Fe₄Co₃Al (R3̄m); r2SCAN; atomic volume 11.5 Å³/atom
Cu2Al3SbTe4 (I-4m2); r2SCAN; magnetic moment 0.00 μB/atom
NaLiEr₂Te₄ (R3̄m); HSE06 (remark: 4f levels left out); theoretical band gap 1.69 eV
zinc carbodiimide (I4̄m2); r2SCAN, of the electrons alone; refractive index 1.869; birefringence magnitude 0.610
Rb2Gd4Pd2O9 (C2/m); r2SCAN; formation energy -2.57 eV/atom
half-Heusler TaRuSb; PBE; magnetic moment 0.00 μB/atom
BaAg₂TiSe₄ (Ama2); r2SCAN; atomic volume 28.2 Å³/atom
Ba₃SnO₄(O₂) (Cmmm); HSE06; theoretical band gap 3.76 eV
YBiTe₃ (P2₁/m); r2SCAN+rVV10; D_calc 6.43 g/cm³; E_hull (compound itself excluded from the hull) 29 meV per atom; cohesive energy per atom 3.83 eV/atom; vs expt.: YBiTe3 (Bi2Te2S type, R-3m): density 6.7 g/cm³ (X-ray density)
Zn₂Mn₃O₈ (R3̄m); r2SCAN+U (remark: the magnetic order is undecided); magnetic moment 0.00 μB/atom
stannic oxide (P4₂/nmc); optB86b-vdW; atomic volume 11.6 Å³/atom; vs expt.: SnO2 (P42/mnm): volume 11.92 Å³/atom (diffraction)
CrSF (Imma); PBE; theoretical band gap 0.00 eV
CsBaBr₃ (Cmcm); r2SCAN; optical dielectric constant calculated with r2SCAN 2.79
Cs₃Cr₂I₃Br₆ (R3m); PBE; largest site-resolved magnetic moment 2.87 Bohr magnetons; saturation magnetization 0.00 T; min(E_non-FM) − E_FM -4.3 meV per magnetic atom
La₃Ta₂N₆ (I4/mmm); r2SCAN; shear modulus of elasticity 90.1 GPa; modulus of elasticity in tension 230 GPa
Mn3MoO6 (R3); r2SCAN+U, by a search for non-collinear orders; net magnetic moment (non-collinear calculation) 5.00 μB per formula unit
tungsten diboride (Imma); PBE; D_calc 12.80 g/cm³; E_hull (compound itself excluded from the hull) 259 meV per atom; cohesive energy per atom 7.05 eV/atom; total density of states (TDOS) at E_F 0.41 per eV per atom; vs expt.: WB2 (hexagonal): density 12.75 g/cm³
iron trifluoride (Cmmm); r2SCAN; magnetic moment 0.00 μB/atom
TiWBe₄B₄ (Cmmm); r2SCAN; bulk modulus K 225 GPa
CsCaSb (P4/nmm); r2SCAN; magnetic moment 0.00 μB/atom
Mn3Pd7O20 (P2/m); r2SCAN+U; formation energy -0.89 eV/atom
CaHg₂CdF₆ (P4/nmm); PBEsol; formation energy -2.28 eV/atom
Rb₃Co₃F₁₄ (C2/m); r2SCAN+U (remark: the magnetic order is undecided); largest site-resolved magnetic moment 3.04 Bohr magnetons; saturation magnetization 0.22 T; min(E_non-FM) − E_FM 0.0 meV per magnetic atom
Mn₇Cl₁₂ (P3̄m1); r2SCAN+U+rVV10 (remark: the magnetic order is undecided); largest site-resolved magnetic moment 4.49 Bohr magnetons; saturation magnetization 0.41 T; min(E_non-FM) − E_FM -90 meV per magnetic atom